tetragonal Li2CrSiO4 [P-42c] | r²SCAN+U | mean atomic volume: 10 Å³/atom
trigonal PbCoIO6 [P312] | r²SCAN+rVV10 | mean atomic volume: 13 Å³/atom
MgMnO3 [R-3] | r²SCAN+rVV10 | mean atomic volume: 10 Å³/atom
tetragonal Cl2·H2O [I-4] | r²SCAN+D4 | mean atomic volume: 17 Å³/atom
monoclinic NaGaSi2O6 [P2], non-spin-polarized | r²SCAN | mean atomic volume: 14 Å³/atom [experimental value: NaGaSi2O6 (C2/c): volume 10.40 Å³/atom (145 K, diffraction)]
ilmenite zinc metastannate | r²SCAN | mean atomic volume: 11 Å³/atom
orthorhombic Y2Cu2O5 [Pna21] | r²SCAN | mean atomic volume: 13 Å³/atom [experimental value: volume 13.07 Å³/atom (diffraction)]
rhombohedral AgYMgTe3 [R3m] | r²SCAN | mean atomic volume: 33 Å³/atom
La3Sn4 [Cmcm] | PBE | mean atomic volume: 31 Å³/atom
orthorhombic K2ZnSn [Cmcm] | r²SCAN | mean atomic volume: 35 Å³/atom
trigonal germanium dibromide (GeBr2) [P-3m1] | r²SCAN+rVV10 | mean atomic volume: 29 Å³/atom [experimental value: GeBr2 (P21/c): volume 30.49 Å³/atom (diffraction)]
SrZrAs2 [R-3m] | HSE06 | mean atomic volume: 25 Å³/atom
monoclinic La6Pd7Bi6 [Cm] | r²SCAN | mean atomic volume: 27 Å³/atom
monoclinic (AsBr3)2(As4O4S2) [C2] | r²SCAN+D4 | mean atomic volume: 29 Å³/atom
monoclinic CaFeSiO5 [C2/c] | r²SCAN | mean atomic volume: 11 Å³/atom
cubic Tl2SiBr6 [Fm-3m] | PBE | mean atomic volume: 32 Å³/atom
orthorhombic Re2MnB3 [Cmcm] | PBE | mean atomic volume: 10 Å³/atom
tetragonal lithium molybdate (Li2MoO4) [I-4] | r²SCANh | mean atomic volume: 13 Å³/atom [experimental value: Li2MoO4 (R-3): volume 13.49 Å³/atom (150 K, diffraction)]
MgP2N4 [I-4] | r²SCAN | mean atomic volume: 11 Å³/atom
NaLuF4 [I41/amd] | r²SCAN | mean atomic volume: 13 Å³/atom
hexagonal YFe3Co2 [P6/mmm] | PBE | mean atomic volume: 14 Å³/atom
CsInO2 [I-42d] | PBE | mean atomic volume: 22 Å³/atom
orthorhombic CaReO3 [Pnma] | r²SCAN | mean atomic volume: 12 Å³/atom
Rb2PtCl4F2 [I4/mmm] | r²SCAN+rVV10 | mean atomic volume: 24 Å³/atom